First-principles data

r²SCAN+rVV10 gives CdAlCl4 in P-1 a volume of 26.7 Å³ per atom.
r²SCAN+rVV10 predicts that Ag8Ge3Hg4S8TaTe8 in No. 5 has a volume of 26.8 Å³ per atom.
DFT (r2SCAN) predicts that C2FeSc in No. 129 (no spin) has a volume of 10.0 Å³ per atom.
hybrid DFT (HSE06) gives delafossite cuprous ferrite in No. 166 a volume of 11.4 Å³ per atom. Measurements on it find a volume of 11.41 Å³/atom (diffraction).
r²SCAN+rVV10 predicts that O6RhSc3 in No. 148 has a volume of 11.5 Å³ per atom.
DFT (r2SCAN) predicts that NiRhSr2 in No. 160 has a volume of 30.8 Å³ per atom.
optB86b-vdW gives rocksalt lead selenide a volume of 29.1 Å³ per atom. As measured, it has a volume of 28.71 Å³/atom (diffraction).
DFT (PBEsol) gives NbNi2Se3 in No. 11 a volume of 19.0 Å³ per atom.
r²SCAN+rVV10 predicts that Al31Bi16Sb16Zr in No. 5 has a volume of 30.7 Å³ per atom.
DFT (r2SCAN) predicts that Sc2SnY in No. 63 has a volume of 26.3 Å³ per atom.
DFT (r2SCAN) gives Ge2ZnZr in No. 123 a volume of 17.3 Å³ per atom.
r²SCAN+rVV10 predicts that vacancy-ordered layered perovskite cesium bismuth bromide has a volume of 37.8 Å³ per atom. In experiments on it, the volume is 38.79 Å³/atom (diffraction).